DFT results

1. arsenous iodide (R-3, no. 148): PBE+D3 (remark: it relaxed far from the starting structure) theoretical minimum vertical gap between the valence and conduction bands 2.00 eV
2. NaInSe2 (R-3m, no. 166), r2SCAN-optimized structure: PBE0 theoretical minimum vertical gap between the valence and conduction bands 2.74 eV
3. rocksalt magnesium monoxide: r2SCAN0 theoretical minimum vertical gap between the valence and conduction bands 8.11 eV; vs expt.: band gap = 8.0 eV (probably optical gap)
4. gurimite (barium orthovanadate): r2SCANh theoretical minimum vertical gap between the valence and conduction bands 5.32 eV; vs expt.: band gap = 3.57 eV (powder, UV-vis diffuse reflectance)